DFT results

HISS run on Si2CSn (space group Fmm2, No. 42), (100) slab, 5.5 Å film finished: theoretical smallest valence-to-conduction band gap at the same k-point = 1.110 eV
DFT-PBEsol run on K2AgAuS2 (space group C2/m, No. 12) finished: theoretical smallest valence-to-conduction band gap at the same k-point = 2.296 eV
DFT-r2SCAN run on SnS (space group I4/m, No. 87) finished: theoretical smallest valence-to-conduction band gap at the same k-point = 1.757 eV [lab value: SnS (Pnma): smallest direct gap 1.23 eV (20 K, photoreflectance)]
HISS run on Zr2N2O (space group I4/mmm), (100) surface, 8.0 Å film finished: theoretical smallest valence-to-conduction band gap at the same k-point = 4.363 eV
TM run on Ga3Al2As5 (space group I-4m2), (100) surface, 4.0 Å film finished: theoretical smallest valence-to-conduction band gap at the same k-point = 1.858 eV [lab value: Al0.40Ga0.60As (alloy, F-43m): band gap 1.92 eV (film, 296 K, band-edge photoluminescence peak energy, composition by AES)]
DFT-HSE06 run on ordered Ga0.5Al0.5N (space group Pna2_1, No. 33), (010) slab, 12.6 Å film finished: theoretical smallest valence-to-conduction band gap at the same k-point = 3.809 eV
HISS+SOC run on ordered Hf0.25Zr0.75Se2 (space group R-3m, No. 166), 2D sheet, 3 layers finished: theoretical smallest valence-to-conduction band gap at the same k-point = 1.107 eV, directionally averaged hole effective mass (harmonic mean) = 0.186 m_0
HISS run on SrTiF6 (space group R-3m, No. 166), (11-20) slab, 7.2 Å film finished: theoretical smallest valence-to-conduction band gap at the same k-point = 8.154 eV
HLE17 run on GeBi2S4 (space group R-3m, No. 166), 2D sheet, 1 layer finished: theoretical smallest valence-to-conduction band gap at the same k-point = 1.776 eV
HSEsol run on MgHg2Te3 (space group Imm2, No. 44), (100) slab, 9.2 Å film finished: theoretical smallest valence-to-conduction band gap at the same k-point = 1.779 eV
DFT-PBEsol run on FrLiZnPo2 (space group I-4m2, No. 119), (100) slab, 6.8 Å film finished: theoretical smallest valence-to-conduction band gap at the same k-point = 0.721 eV
DFT-PBEsol run on ordered Sn0.5Ge0.5 (space group P6_3mc, No. 186), (10-10) slab, 3.7 Å film, hydrogen-capped finished: theoretical smallest valence-to-conduction band gap at the same k-point = 1.149 eV
DFT-HSE06 run on C40 CrSi2 (space group P6_222, No. 180), (0001) slab, 12.6 Å film finished: theoretical smallest valence-to-conduction band gap at the same k-point = 0.548 eV [lab value: bulk CrSi2 (P6222): smallest direct gap 0.67 eV (optical absorption)]
sX-LDA run on ordered Mg0.5Hg0.5I (space group R-3m, No. 166), (11-20) slab, 6.1 Å film finished: theoretical smallest valence-to-conduction band gap at the same k-point = 2.958 eV
DFT-HSE06 run on NaMg2InSe4 (space group I-42m), (100) surface, 15.6 Å film finished: theoretical smallest valence-to-conduction band gap at the same k-point = 2.106 eV
DFT (LDA) run on TlPbBr3 (space group Cmcm, No. 63), (100) slab, 8.7 Å film finished: theoretical smallest valence-to-conduction band gap at the same k-point = 2.781 eV